First-principles data

Task: estimate the r²SCAN0 result for a tellurium-on-selenium substitution (site 2 of 2) in Cu₂CdSnSSe₃ (Cm, monoclinic) (substitution level 1/12) (remark: doubtful).
Answer: calculated maximum gap around the Fermi energy 1.706 eV

When undoped ZrSiO4 (I41/amd) is measured, the band gap is 7.1 eV (estimate from synchrotron-excited luminescence spectra).
Q: What does hybrid DFT (HSE06) give for Na substituting for Si in ZrSiO4 (I41/amd) (1 in 6)?
A: The calculated maximum gap around the Fermi energy is 2.567 eV, the calculated ε(lowest unoccupied) − ε(highest occupied) is 0.000 eV, the net magnetic moment of the simulation cell (spin only) is 3 Bohr magnetons and the maximum local spin moment is 0.828 Bohr magnetons.

Task: estimate the CAM-B3LYP result for LiScPdGe (F4̄3m, cubic).
Answer: calculated maximum gap around the Fermi energy 2.781 eV and calculated ε(lowest unoccupied) − ε(highest occupied) 2.781 eV

Task: estimate the hybrid DFT (HSE06) result for Sr₂BiNbO₆ (R3, rhombohedral).
Answer: calculated maximum gap around the Fermi energy 4.216 eV and calculated ε(lowest unoccupied) − ε(highest occupied) 4.216 eV

Q: What does hybrid DFT (HSE06) give for a phosphorus-on-sulfur substitution (site 2 of 3) in Cd₃Zn₂S₅ (C2, monoclinic) (6.67% P doping)?
A: The calculated maximum gap around the Fermi energy is 2.139 eV and the calculated ε(lowest unoccupied) − ε(highest occupied) is 0.000 eV.

In experiments on undoped Ba2WO5 (Pnma), the band gap is 3.9 eV (powder, UV-vis diffuse reflectance).
Task: estimate the r²SCAN+rVV10 result for a cesium-on-barium substitution (site 1 of 2) in Ba₂WO₅ (Pnma, orthorhombic) (substitution level 1/8).
Answer: calculated maximum gap around the Fermi energy 3.132 eV and calculated ε(lowest unoccupied) − ε(highest occupied) 0.000 eV

Task: estimate the hybrid DFT (HSE06) result for a neutral missing nitrogen atom (next to 2 In, 3 Sc and 1 Y) in YSc₄InN₆ (Pm, monoclinic) (24-atom supercell).
Answer: calculated maximum gap around the Fermi energy 0.963 eV and calculated ε(lowest unoccupied) − ε(highest occupied) 0.000 eV

Q: What does DFT (r2SCAN) give for Na substituting for Sr in LiSrBi (Pnma) (1 in 8)?
A: The calculated maximum gap around the Fermi energy is 1.000 eV and the calculated ε(lowest unoccupied) − ε(highest occupied) is 0.000 eV.